Simulation summary

MoWSSe3 in P3m1, #156
functional: LDA
hole mass (harmonic mean over directions): 0.926 m_e

NaPSeTe in P3m1, #156, external pressure of 1.5 GPa
functional: PBE
volume: 30.7 Å³ per atom

WVN2 in Pmm2, #25, +0.8% (001) biaxial strain
functional: WC
density of states within about 0.2 eV of the Fermi level: 0.471 states/eV per atom

Pb2SSe, sheet
functional: PBE
remark: doubtful
electron affinity: 2.98 eV

Ga4B3P7 in Cm, #8, +3% [001] uniaxial strain, lateral dimensions fixed
functional: LDA
mean electron mass: 0.32 electron masses

Ni4Pt4CoFe3 in Pmm2, #25, +2% [100] uniaxial strain, lateral dimensions fixed
functional: PBEsol
density of states within about 0.4 eV of the Fermi level: 0.918 states/eV per atom
spin polarisation near the Fermi level: -52.99 %
largest spin moment on one atom: 3.084 μB

FeMo2 in P-3m1, P-3m1 order with 67% unlike pairs
functional: PET-OMat-S (machine-learned potential)
bulk modulus: 208 GPa

BiSbS3 in R3m, #160, +3% [1-100] uniaxial strain, lateral dimensions fixed
functional: vdW-DF-cx
energy relative to the unstrained cell: 6.740 meV/atom
uniaxial stress, positive in tension: 2.790 GPa

NbRu2PbO6 in P4/mmm, #123
functional: MACE-MPA-0 (machine-learned potential)
volume: 12.1 Å³ per atom

H4MgO2BrCl in Cm, #8
functional: PBE
mean electron mass: 0.40 electron masses

Fe2Mn in C2/m, #12, -1.2% strain applied along the [001] axis
functional: MACE-MPA-0 (machine-learned potential)
energy relative to the unstrained cell: 1.318 meV/atom
uniaxial stress, positive in tension: -3.432 GPa

Ge3Si in P-6m2, #187, +1.5% strain applied along the [0001] axis
functional: HSEsol
calculated band gap: 0.69 eV

PtSb2 in Pa-3, on the lattice of AuSb2
functional: PBE
remark: without LO-TO splitting
top optical phonon: 159 cm⁻¹
experiment: unstrained PtSb2 (Pa-3): highest zone-centre phonon 202 cm⁻¹ (single crystal, 295 K, far-infrared reflectivity)

WMoS3Se in P3m1, -1.6% biaxial strain in the (0001) plane
functional: PBE+D3(BJ)
lattice constant a: 3.132 Å
lattice constant c: 24.65 Å
density: 7.217 g/cm³
mean distance to the nearest neighbour: 2.416 Å
shortest distance from W to its first shell of neighbours: 2.396 Å
longest distance from W to its first shell of neighbours: 2.519 Å

Mo4S5Se3 in P3m1, #156, -1% (0001) biaxial strain
functional: GFN1-xTB (tight binding)
remark: doubtful: it relaxed to a cell whose proportions differ from the given one's by over 8%
volume: 18.4 Å³ per atom

BiCs3SbI9 in P3m1, #156
functional: r2SCAN
remark: doubtful: it includes the strain energy of another functional's geometry
energy of formation: -1.22 eV per atom

Cd3PtSe3Te in P4/mmm, #123
functional: PBEsol
remark: doubtful
density of states within about 0.2 eV of the Fermi level: 0.307 states/eV per atom

PtSnS3Se, 2D slab
functional: PBE
remark: doubtful
ionization potential: 6.23 eV

AlGa2YO6 in R3, #146
functional: PBEsol
calculated smallest direct gap: 3.448 eV

dhcp elemental silver
functional: r2SCAN+rVV10
volume: 17.0 Å³ per atom
experiment: volume 18.04 Å³/atom (diffraction)

Zr2Ca3O7 in I4/mmm, #139
functional: PBE
hole mass (harmonic mean over directions): 1.394 m_e

AuCsSe in Cmcm, #63, +2.25% (001) biaxial strain
functional: PBE
volume: 41.5 Å³ per atom
experiment: unstrained AuCsSe (Cmcm): volume 35.34 Å³/atom (diffraction)

CSi3O8 in P3m1, #156
functional: r2SCAN
mean electron mass: 0.59 electron masses

Al7Ni in C2/m, #12, -2.25% (001) biaxial strain
functional: EAM (force field)
volume: 14.8 Å³ per atom